Crystal  Space group  System  Theory  Result  experiment
RbMgSb  P6<sub>3</sub>/mmc, #194  -  r²SCAN+rVV10  volume 37 Å³/atom  -
SbCO<sub>2</sub>I<sub>3</sub>  P4/mmm, #123  -  r²SCAN+rVV10  volume 31 Å³/atom  -
Sn<sub>2</sub>TaS<sub>2</sub>  R-3m, #166  -  vdW-DF-cx  net magnetic moment 0.0 μB/atom  -
half-Heusler ScPdBi  F-43m  -  r²SCAN+rVV10  density 8.95 g/cm³; cohesive energy 4.65 eV/atom  -
KLa4Ti3NbO15  P-3  (0001) surface  DFT (r2SCAN)  surface energy 0.9 J/m2  -
Li<sub>2</sub>AuSb  P6<sub>3</sub>/mmc, #194  -  r²SCAN+rVV10  volume 20 Å³/atom  Li2AuSb (F-43m): volume 16.71 Å³/atom (diffraction)
Cs<sub>2</sub>InTe<sub>2</sub>Se<sub>2</sub>  P-4m2, #115  -  r²SCAN+rVV10  width of the clear window above the lowest plasmon 0.86 eV; width of the hyperbolic range of photon energy 2.07 eV; chroma C* 51; lightness L* 70; redness a* 1; yellowness b* 51  -
BaSrTh<sub>2</sub>N<sub>4</sub>  P6<sub>3</sub>/mmc, #194  -  r²SCAN+rVV10  volume 19 Å³/atom  -